AM05 run on PdPtGe2 [No. 31], (1 0 0) face, film 5.5 angstroms in thickness finished: vacuum work function = 4.42 eV
MACE-MPA-0+D3(BJ) (machine-learned potential) run on Zr3Ge3N8 [R-3m], neutral Zr vacancy (6-fold site), 28-atom cell, from the pure elements finished: energy of formation = 7.65 eV
GGA-PBEsol run on SnCs2I6 double perovskite finished: a-axis lattice constant = 11.55 Å, theoretical density = 4.941 g/cm^3, mean nearest-neighbor separation = 3.141 Å, minimum nearest-neighbour distance = 2.871 Å [measured: a = 11.653 Å (powder, diffraction)]
revPBE run on In2GaAl3Te6, sheet (remark: doubtful) finished: E_vac − E_VBM = 5.05 eV